At the PBEsol+D3(BJ) level, monoclinic GaAlP2 in Cm (-1.2% strain applied along the [010] axis) (remark: doubtful: the k-points may have missed a band edge, or a crossing of bands) shows an effective mass of electrons of 0.34 m₀.
At the rev-vdW-DF2 level, orthorhombic CuBiH4 in Cmmm (2 GPa) shows a volume of 10.9 Å³ per atom.
At the r²SCAN level, chalcopyrite magnesium silicon nitride shows a volume of 10.6 Å³ per atom.
At the PET-OMat-S (machine-learned potential) level, trigonal carborundum (SiC) in P3m1 (-1.5% (0001) biaxial strain) shows a strain energy of 8.817 meV per atom and an average in-plane normal stress (+ tensile, − compressive) of -9.257 GPa.
According to r2SCAN+D3(BJ), W2MoS6 in P3m1 (+3% biaxial strain in the (0001) plane) has a strain energy of 28.95 meV per atom and an average in-plane normal stress (+ tensile, − compressive) of 8.263 GPa.
At the GFN1-xTB (tight binding) level, tetragonal CSi9 in I-4m2 shows a bulk modulus B of 103 GPa.
At the vdW-DF2 level, monoclinic silver plumbite (Ag2PbO2) in C2/c shows a volume of 21.0 Å³ per atom. In experiments on it, the volume is 17.30 Å³/atom (diffraction).
According to r²SCAN, orthorhombic TaNbCo6Al4 in Pmm2 has a density of states N(E) averaged over approximately EF ± 0.4 eV of 0.374 states/eV per atom, a spin polarization ratio near the Fermi energy of 64.06 % and a highest spin moment of any atom of 1.056 Bohr magnetons.
According to PBE+D3(BJ), monoclinic MgZnCl4 in P2/m (keeping the CdZnCl4 lattice) has an εs of 7.9.
According to GGA-PBE, monoclinic NaLiAl2O4 in Pc (+2% (100) biaxial strain) has a strain energy of 1.998 meV per atom and an average in-plane normal stress (+ tensile, − compressive) of 1.381 GPa.
At the GGA-PBE level, RuSi2 in Fm-3m (on the lattice of NiSi2) shows a density of states N(E) averaged over approximately EF ± 0.2 eV of 0.634 states/eV per atom, an avg. Fermi velocity vF of 6.326 10⁵ m/s, an elastic modulus C11 of 261.3 GPa, an elastic modulus C12 of 294.3 GPa and an elastic modulus C44 of -34.26 GPa.
At the WC level, orthorhombic zirconium orthogermanate (ZrGeO4) in Pmn21 shows a reciprocal of the direction-averaged inverse hole effective mass of 1.784 m₀.
According to GGA-PBE, trigonal Cd3SSe2 in P-3m1 (remark: without LO-TO splitting) has a maximum zone-center phonon frequency (no LO-TO splitting) of 214 1/cm.
At the HSE06@PBE level, tetragonal InAl2N3 in I-4m2 (keeping the GaAl2N3 lattice) shows a calculated band gap of 3.54 eV.
At the AM05 level, orthorhombic Ge2Sn3O10 in Cmmm shows an effective mass of electrons of 0.17 m₀.
According to PBE+U, hexagonal Cs3Ni2F9 in P63/mmc has an E_form of -2.48 eV/atom.
At the r2SCAN+rVV10 level, WReS4 in P-6m2 (at 1 GPa) shows a net magnetic moment μ of 0.14 μB/atom.
According to r²SCAN, tetragonal GeSi4C5 in I-4m2 (remark: doubtful) has an effective mass of electrons of 0.29 m₀.
According to r²SCAN, monoclinic Sr2HfSnO6 in C2/m has a volume of 13.5 Å³ per atom.
According to MACE-MPA-0 (machine-learned potential), tetragonal Li2PdH4 in I4/mmm (-1.5% (001) biaxial strain) has a volume of 9.6 Å³ per atom.
At the r²SCAN level, monoclinic SrC2N2Te2 in C2/c shows a volume of 24.1 Å³ per atom.
At the vdW-DF-cx level, rhombohedral CrFeO3 in R3c shows a net magnetic moment μ of 0.00 μB/atom.
According to PBE+D3(BJ), monoclinic NbW3S7Se in Cm has an E_form of -0.95 eV/atom.
At the LDA level, ScAlN2 in P3m1 shows an E_form of -1.83 eV/atom.